{"compound": "InS", "space_group": "Pnnm", "system": "-1.2% biaxial strain in the (100) plane", "method": "r2SCAN", "a-axis lattice constant [Å]": 4.833, "lattice parameter b [Å]": 10.52, "c-axis lattice parameter [Å]": 3.914, "ρ_calc [g/cm³]": 4.900, "average nearest-neighbor distance ⟨dNN⟩ [Å]": 2.519, "shortest S–neighbor distance in the first coordination shell [Å]": 2.519, "measured": "InS (Pnnm): a = 4.443, b = 10.642, c = 3.94 Å (diffraction, on the paper's own axes); unstrained InS (Pnnm): density = 5.18 g/cm³"}